{"formula": "SrY2Ag2Al7", "sg": "R-3m", "case": "Ga substituting for Al (7-fold site), 1 in 28", "xc": "SevenNet-0 (machine-learned potential)", "substitution energy [eV]": -0.08}
{"formula": "AgTe3I", "sg": "Pmna, orthorhombic", "xc": "DFT (r2SCAN)", "lattice constant a [Å]": 16.46, "lattice constant b [Å]": 4.965, "lattice constant c [Å]": 8.893, "measured": "a = 16.23, b = 4.696, c = 8.805 Å (diffraction, on the paper's own axes)"}
{"formula": "Y3ZnAl2 (10-10)", "sg": "P-3m1, trigonal", "case": "4.4 Å film", "xc": "DFT (LDA)", "remark": "doubtful: it includes the strain energy of another functional's geometry", "surface energy [J/m²]": 1.36}
{"formula": "PdAu2Sn6", "case": "thin (100)-oriented layer, about 10 Å thick (on the ordered crystal's own axes), with Ge for the outermost Sn", "xc": "DFT-PBEsol", "computed band gap [eV]": 0.00}
{"formula": "Mn2Au3Al", "sg": "P4mm", "case": "(110) surface, 4.8 Å film", "xc": "hybrid DFT (HSE06)", "remark": "doubtful", "work function [eV]": 4.57}
{"formula": "Nb4CrN5", "sg": "I4/m, tetragonal", "xc": "OFR2", "remark": "doubtful: it includes the strain energy of another functional's geometry", "energy of formation [eV per atom]": -1.13}
{"formula": "Sc2Br2Cl", "sg": "C2/m, monoclinic", "case": "Li_i⁰, 30-atom cell", "xc": "MVS", "remark": "doubtful", "net spin moment of the cell [μB]": 0.381, "largest spin moment on one atom [μB]": 0.051}
{"formula": "Na2PdH4 (100)", "sg": "I4/mmm, tetragonal", "case": "13.1 Å film", "xc": "HISS", "ionization potential [eV]": 7.04}